Calculated properties

Q: What does r²SCAN+SOC give for Ag3In2 (space group C2/m) (remark: doubtful: it includes the strain energy of another functional's geometry)?
A: The enthalpy of formation is 0.03 eV per atom.

Q: What does r²SCAN+SOC give for V$_7$Ir (space group Im-3m)?
A: The enthalpy of formation is -0.30 eV per atom.

Task: estimate the vdW-DF2 result for RbKNaBi (space group P63mc) (remark: doubtful: it includes the strain energy of another functional's geometry).
Answer: enthalpy of formation -0.49 eV per atom

Q: What does HSE06 give for LiHfIrSn (space group F-43m)?
A: The enthalpy of formation is -0.92 eV per atom.

Task: estimate the HSE06 result for Pd3CuIn2 (space group P3m1) (remark: doubtful: it includes the strain energy of another functional's geometry).
Answer: enthalpy of formation -0.27 eV per atom

Task: estimate the r²SCAN result for YIn$_2$AlAs$_4$ (space group I4/mmm).
Answer: enthalpy of formation -0.51 eV per atom

Q: What does SG4 give for Au$_2$Ag$_2$Ga (space group C2/c)?
A: The enthalpy of formation is -0.11 eV per atom.

Task: estimate the PBEsol+D3(BJ) result for K$_3$AlF$_6$ (space group Fm-3m) (initial space group: Immm).
Answer: enthalpy of formation -3.34 eV per atom
Experiment gives K3AlF6 (I41/a) a formation enthalpy of -3330 kJ/mol, or -3.45 eV/atom (298 K, thermochemical tables).

Q: What does HSE06 give for Ta$_2$AuNiCu$_2$In$_2$ (space group P-4m2)?
A: The enthalpy of formation is 0.07 eV per atom.

Q: What does rSCAN give for Hf$_4$GaGeB$_2$ (space group P-6m2) (remark: doubtful: it includes the strain energy of another functional's geometry)?
A: The enthalpy of formation is -0.60 eV per atom.

Task: estimate the r²SCAN result for EuPd (space group Cmcm) (remark: doubtful: it includes the strain energy of another functional's geometry).
Answer: enthalpy of formation -0.74 eV per atom

Q: What does vdW-DF-cx give for Y$_4$CoRhPd (space group P2/m) (remark: doubtful: it includes the strain energy of another functional's geometry)?
A: The enthalpy of formation is -0.52 eV per atom.